monoclinic Cu2GeS3 (Cc) by SCAN => average volume per atom 18 A^3/atom
D022 Ni3V (No. 139) by revTPSS => average volume per atom 11 A^3/atom [experimental value: volume = 11.14 Å³/atom (diffraction)]
Ta5Ge3 (No. 140) by r²SCAN => average volume per atom 16 A^3/atom
δ′-LiAl3 (Pm-3m) by vdW-DF2 => average volume per atom 17 A^3/atom
α-Bi2O5Se by r2SCAN0 => average volume per atom 16 A^3/atom [experimental value: volume = 15.91 Å³/atom (293 K, diffraction)]
RbBO2 (R-3c) by PBE+D3 => average volume per atom 16 A^3/atom [experimental value: volume = 16.12 Å³/atom (293 K, diffraction)]
RbPSe6 (No. 29) by GGA-PBEsol => average volume per atom 28 A^3/atom [experimental value: volume = 28.92 Å³/atom (293 K, diffraction)]
C54 TiSi2 (Fddd) by GGA-PBEsol => average volume per atom 14 A^3/atom [experimental value: volume = 14.14 Å³/atom (diffraction)]
CsSbSe2 (No. 14) by revPBE+D3 => average volume per atom 35 A^3/atom [experimental value: volume = 35.65 Å³/atom (diffraction)]
InBiBa2Se5 (No. 36) by revPBE+D3 => average volume per atom 30 A^3/atom [experimental value: volume = 30.29 Å³/atom (293 K, diffraction)]
cerous oxide (No. 164) by GGA-PBEsol => average volume per atom 15 A^3/atom [experimental value: Ce2O3 (P321): volume = 15.80 Å³/atom (diffraction)]
CoSc2 (No. 140) by B3LYP => average volume per atom 20 A^3/atom [experimental value: volume = 19.04 Å³/atom (diffraction)]
Ag8GeS6 (Pna21) by vdW-DF3-opt2 (remark: it relaxed far from the starting structure) => average volume per atom 20 A^3/atom [experimental value: volume = 19.99 Å³/atom (diffraction)]
LuCoC2 (Amm2) by BEEF-vdW => average volume per atom 12 A^3/atom
ammonium chloride (No. 215) by r²SCAN => average volume per atom 9 A^3/atom
Mo3Zn2O8 (No. 186) by LAK => average volume per atom 11 A^3/atom [experimental value: volume = 11.03 Å³/atom (293 K, diffraction)]
Ir3La (No. 166) by PET-OMat (a learned potential that was trained on PBE), at its own relaxed structure and not DFT's => average volume per atom 19 A^3/atom
Rh3Th7 (No. 186) by HSE => average volume per atom 27 A^3/atom [experimental value: volume = 27.40 Å³/atom (diffraction)]
ceria (cerium(IV) oxide) (No. 225) by HSE06+D3 => average volume per atom 13 A^3/atom [experimental value: volume = 13.19 Å³/atom (295 K, diffraction)]
InTlP2Se6 (No. 2) by revPBE (remark: it relaxed far from the starting structure) => average volume per atom 38 A^3/atom [experimental value: volume = 26.06 Å³/atom (175 K, diffraction)]
AlB2-type TaB2 (P6/mmm) by DFT-LDA => average volume per atom 9 A^3/atom [experimental value: volume = 8.81 Å³/atom (diffraction)]
ScCu2 (I4/mmm) by optB86b-vdW => average volume per atom 15 A^3/atom
paraelectric antimony sulfide iodide by GGA-PBE => average volume per atom 34 A^3/atom [experimental value: volume = 29.49 Å³/atom (diffraction)]
AlZrNi2 (No. 225) by MACE-MPA-0 (a learned potential that was trained on PBE), at its own relaxed structure and not DFT's => average volume per atom 14 A^3/atom
Fe2BP3O12 (No. 176) by DFT-LDA => average volume per atom 11 A^3/atom [experimental value: volume = 11.49 Å³/atom (293 K, diffraction)]
lanthanum dititanate (No. 4) by AM05 => average volume per atom 13 A^3/atom [experimental value: volume = 12.65 Å³/atom (diffraction)]
Bi4O3(BO3)2 (P21/c) by PBE0 => average volume per atom 14 A^3/atom [experimental value: volume = 13.55 Å³/atom (diffraction)]
theta-CuAl2 (I4/mcm) by r²SCAN => average volume per atom 14 A^3/atom [experimental value: volume = 14.96 Å³/atom (diffraction)]
defect chalcopyrite mercury selenogallate (No. 82) by OFR2 => average volume per atom 25 A^3/atom
ZrSeS (No. 156) by HSE => average volume per atom 27 A^3/atom
distorted inverse spinel lithium copper vanadate by revPBE+D3 => average volume per atom 10 A^3/atom [experimental value: volume = 10.26 Å³/atom (diffraction)]
Bi2I4O13 (P212121) by MS2 => average volume per atom 16 A^3/atom [experimental value: volume = 15.62 Å³/atom (163 K, diffraction)]